DFT results

| Crystal | Symmetry | System | Functional | Remark | Result | measured |
|---|---|---|---|---|---|---|
| SnCdSeTe | R3m | - | PBEsol | - | near-Fermi-level density of states (DOS, window half-width ≈ 0.2 eV) 0.208 states/eV per atom; average vF 5.035 10⁵ m/s | - |
| MnCoP | P-62m | (0001) in-plane biaxial strain of -1.2% | PBE | - | atomic volume 11.2 A^3/atom | unstrained MnCoP (Pnma): volume 11.68 Å³/atom (diffraction) |
| Mn2AgZn | P4/mmm | - | PBEsol | - | ρ_calc 8.334 g/cm^3; average nearest-neighbor distance ⟨dNN⟩ 2.644 angstrom; lattice parameter a 2.740 angstrom; lattice parameter c 7.512 angstrom; mean Ag-site bond distance (CN = 14) 2.913 angstrom | - |
| PbMoSe4 | P3m1 | - | MS2 | - | near-Fermi-level density of states (DOS, window half-width ≈ 0.2 eV) 0.678 states/eV per atom | - |
| NiAs-type TiSb | P63/mmc | - | PBE | - | enthalpy of formation -0.46 eV atom⁻¹ | formation enthalpy -127 kJ/mol (give or take 0.025, at 298 K, by direct synthesis calorimetry) |
| orthorhombic indium monosulfide | Pnnm | (001) in-plane biaxial strain of -1.5% | PBEsol | - | strain energy per atom 3.200 meV atom⁻¹; mean in-plane stress (negative in compression) -1.531 GPa | - |
| ordered Ba0.5Ca0.5SnO3 | P4/mmm | (001) in-plane biaxial strain of -2.4% | PBE0@PBE | - | theoretical min. direct gap 5.392 eV | - |
| ordered Sn0.25Ge0.25Si0.5O2 | P1 | +1.5% uniaxial deformation along [001] | r2SCAN | - | maximum first-shell bond length around oxygen 1.955 angstrom | - |
| Cd2HgZn3S6 | P3m1 | - | Stillinger-Weber (force field) | - | atomic volume 22.2 A^3/atom | - |
| Pb3SnTi2O9 | P4mm | -1.5% equibiaxial strain in (001), other strain components zero | r2SCAN | - | theoretical band gap 1.96 eV | - |
| Hg3S2Se | C2 | - | PBE+D4 | - | enthalpy of formation -0.19 eV atom⁻¹ | - |
| MnFe4Co3 | Cmm2 | - | MEAM (force field) | - | lowest Γ-point phonon frequency excluding acoustic modes (imaginary reported as negative) 32.03 cm^-1 | - |
| SnZr2Te6 | P-3m1 | - | rev-vdW-DF2 | - | ρ_calc 6.392 g/cm^3; average nearest-neighbor distance ⟨dNN⟩ 2.927 angstrom; lattice parameter a 4.003 angstrom; lattice parameter c 19.97 angstrom; mean Zr-site bond distance (CN = 6) 2.916 angstrom | - |
| ordered In0.5Ga0.5Te | I4/mcm | (001) in-plane biaxial strain of +3.6% | CHGNet 0.3.0 (machine-learned potential) | - | atomic volume 33.0 A^3/atom | - |
| AgCuAl2 | P-6m2 | (10-10) in-plane biaxial strain of +2% | PBEsol | - | atomic volume 15.1 A^3/atom | - |
| Na12Hg2CuAgO8 | Amm2 | - | r2SCAN | - | atomic volume 17.8 A^3/atom | - |
| YSc2InN4 | I4/mmm | -2.4% uniaxial deformation along [110] | LDA | - | theoretical band gap 0.42 eV | - |
| rhombohedral antimony | - | - | PBEsol | - | atomic volume 29.6 A^3/atom | volume 30.21 Å³/atom (299 K, diffraction) |
| Ba2S3 | I41md | +1.5% uniaxial strain along [001] | SevenNet-0+D3(BJ) (machine-learned potential) | - | strain energy per atom 1.009 meV atom⁻¹; uniaxial stress (+ tensile, − compressive) 0.741 GPa | - |
| LaB12Pb | P4/mmm | (001) in-plane biaxial strain of -2% | PBEsol | - | near-Fermi-level density of states (DOS, window half-width ≈ 0.4 eV) 0.088 states/eV per atom; strain energy per atom 12.86 meV atom⁻¹; mean in-plane stress (negative in compression) -10.24 GPa | - |
| InGa2Al3As6 | Pm | - | PBEsol | - | enthalpy of formation -0.34 eV atom⁻¹ | - |
| PbSnO2 | - | free-standing 2D crystal, +2% equibiaxial in-plane strain | PBE | doubtful | E_vac − E_VBM 5.41 eV | - |
| Co2Ni2PbGe | P3m1 | at 5 GPa | SCAN | - | near-Fermi-level density of states (DOS, window half-width ≈ 0.2 eV) 0.791 states/eV per atom | - |
| rock-salt strontium telluride | Fm-3m | +1% uniaxial deformation along [111] | PBE | - | static dielectric constant ε0 12.0 | - |